Computed values

the manganese molybdenum sulfide MnMo3S8 (space group R-3m, no. 166) was studied in rVV10, where its elastic constant C13 equals 18.61 GPa, its elastic constant C33 equals 56.39 GPa, its elastic constant C44 equals 8.73 GPa, its highest Γ-point phonon frequency of the simulation cell equals 370.1 cm⁻¹, its largest local magnetic moment (spin contribution) equals 2.399 μB and its isotropic Poisson ratio (VRH) equals 0.277.

Within SCAN, intermetallic LaLuNiCu (space group Amm2, no. 38) (remark: doubtful: it includes the strain energy of another functional's geometry) is found to have a formation enthalpy of -0.30 eV per atom.

Within DFT-PBEsol, Cd3Hg2S3Se2 (space group R3m) (remark: doubtful) is found to have an isotropic average of the lattice thermal conductivity tensor at 300 K of 1.584 W/(m K), a lattice thermal conductivity parallel to c (300 K) of 0.850 W/(m K) and a κ_l,avg (300 K, no isotope scattering) of 1.605 W/(m K).

Within HISS, CuCd2InSe4 (space group Cm) is found to have a calculated band-gap energy of 1.19 eV. In experiments on CuCd2InSe4 (alloy, F-43m), the band gap is 1.05 eV.

intermetallic CaYCuAg (space group F-43m, no. 216) was studied in MACE-MPA-0 (machine-learned potential), where its formation enthalpy equals -0.21 eV per atom.

Al5P3BiSb (space group R3m, no. 160) (strained +3.6% in shear between [1-100] and [0001]) was studied in DFT (LDA), where its DOS near E_F (about ±0.2 eV) equals 0.079 states/eV per atom, its strain energy equals 2.912 meV atom⁻¹ and its shearing stress (τ) equals 1.089 GPa.

tantalum(IV) carbide (space group Cmcm, no. 63) (with the lattice vectors of TaB) was studied in DFT-PBEsol, where its average nearest-neighbor distance equals 2.086 angstrom and its mean distance d_avg of the 2 nearest atoms from the C site equals 2.178 angstrom.

the titanium germanide Ti2Ge (space group P6_3/mmc, no. 194) was studied in DFT-HSE06, where its formation enthalpy equals -0.63 eV per atom.

Within DFT-PBEsol, Lu4HfZrN6 (space group C2/m) is found to have an average volume per atom of 12.4 Å³ per atom.

the strontium calcium cadmium selenide SrCa4CdSe6 (space group C2/m, no. 12) was studied in HISS+SOC, where its calculated band-gap energy equals 3.24 eV.

the scandium titanium germanide ScTiGe (space group P4/nmm, no. 129) was studied in r2SCAN+SOC, where its DOS near E_F (about ±0.4 eV) equals 0.770 states/eV per atom.

Within PBEsol on HSE06 bands + spin-orbit coupling, MgScNO (space group P4/mmm, no. 123) (+1.2% strain applied along the [001] axis) (remark: doubtful) is found to have an electron mobility averaged over all directions at 300 K of 490.4 cm2/V·s, a μ_e along the stress axis at 300 K of 42.20 cm2/V·s, an average electron mobility perpendicular to the stress at 300 K of 714.5 cm2/V·s, a hole mobility μ_h at 300 K (averaged over directions) of 311.9 cm2/V·s and a hole mobility along the stress direction at 300 K of 35.06 cm2/V·s.

intermetallic RhPt5 (space group C2/m, no. 12) was studied in DFT-HSE06, where its DOS near E_F (about ±0.2 eV) equals 1.274 states/eV per atom, its isotropic shear modulus μ (Hill approximation) equals 35.25 GPa, its Hill Young's modulus E_H equals 101.5 GPa, its isotropic Poisson ratio (VRH) equals 0.439, its v_L (polycrystal) equals 4.016 km s⁻¹ and its S-wave velocity of the polycrystalline material equals 1.325 km s⁻¹.

Pb4S2SeTe (space group P4mm, no. 99) was studied in HISS+SOC (remark: doubtful: the k-points may have missed a band edge, or a crossing of bands), where its calculated band-gap energy equals 0.34 eV.

the magnesium zinc cadmium sulfide Mg2ZnCdS4 (space group I-4, no. 82) was studied in PET-MAD-S 1.6 (machine-learned potential), where its isotropic shear modulus μ (Hill approximation) equals 22.48 GPa, its Hill Young's modulus E_H equals 60.28 GPa, its highest Γ-point phonon frequency of the simulation cell equals 361.8 cm⁻¹, its isotropic Poisson ratio (VRH) equals 0.341, its v_L (polycrystal) equals 5.331 km s⁻¹ and its S-wave velocity of the polycrystalline material equals 2.619 km s⁻¹.

intermetallic Rh2Cu3Al3 (space group P-62m, no. 189) was studied in DFT (LDA), where its DOS near E_F (about ±0.2 eV) equals 0.294 states/eV per atom.

Within MS1, BaAg2SiS4 (space group I-42m, no. 121) is found to have an average volume per atom of 23.4 Å³ per atom.

Within DFT-r2SCAN, the europium hafnium zirconium phosphide Eu2HfZrP4 (space group P2/m, no. 10) (remark: not the ground state) is found to have a magnetic moment per atom of 1.70 μB/atom.

Within BLYP, MgY2GeO6 (space group R-3, no. 148) (remark: doubtful: it includes the strain energy of another functional's geometry) is found to have a formation enthalpy of -2.87 eV per atom.

K4IClBr2 (space group I-4) (+2.25% biaxial strain in the (001) plane, other dimensions held) was studied in DFT-HSE06, where its calculated band-gap energy equals 4.88 eV.

Within LDA (VWN), HfNb3CN3 (space group Pm-3m) is found to have a calculated band-gap energy of 0.00 eV.

Within r2SCAN+rVV10, Sr2Mn2OTe2F2 (space group I4/mmm, no. 139) (-1% strain applied along the [110] axis) is found to have a magnetic moment per atom of 0.00 μB/atom.

AuAsO2 (space group P2_1/m, no. 11) (+1.6% biaxial strain parallel to (001)) was studied in DFT-PBEsol, where its longest center-to-vertex distance in the Au coordination polyhedron equals 2.056 angstrom and its out-of-plane strain ε_⊥ for the (001) orientation equals -1.886 %.

Hg5Se2Te3 (space group R3m, no. 160) (with the lattice vectors of Cd5Se2Te3) was studied in DFT-HSE06, where its calculated band-gap energy equals 0.00 eV.

Within DFT-HSE06, the sodium silver zinc sulfide NaAgZnS2 (space group P3m1, no. 156) is found to have a calculated band-gap energy of 0.77 eV.

intermetallic Ca3Cu2Ga (space group P4/mmm, no. 123) was studied in DFT-r2SCAN, where its calculated band-gap energy equals 0.00 eV.

the lithium barium titanium oxide Li2BaTiO4 (space group I-42m, no. 121) was studied in rigid-ion Morse (force field), where its average volume per atom equals 13.4 Å³ per atom.

Within MACE-MPA-0 (machine-learned potential), ZrTi3N4O2 (space group Cm) is found to have a Debye temperature Θ_D from the average sound velocity of 604.3 K.

Within DFT-PBEsol, the rubidium palladium telluride Rb2PdTe2 (space group Immm, no. 71) (remark: without LO-TO splitting) is found to have a maximum zone-center phonon frequency (no LO-TO splitting) of 202 cm⁻¹.

Within DFT-r2SCAN, HfSn2S5Se (space group Cm, no. 8) (-4.5% strain applied along the [001] axis) is found to have a calculated E_g (direct) of 1.224 eV.

TiW2Ir (space group P42/mmc) (on the lattice of TiV2Ir) was studied in DFT-r2SCAN, where its average nearest-neighbor distance equals 2.474 angstrom and its mean distance d_avg of the 14 nearest atoms from the W site equals 2.809 angstrom.

bismuth monotelluride (space group Fm-3m, no. 225) (with the lattice vectors of InTe) was studied in DFT-HSE06, where its DOS near E_F (about ±0.2 eV) equals 0.677 states/eV per atom and its average band velocity magnitude at E_F equals 13.70 10⁵ m/s.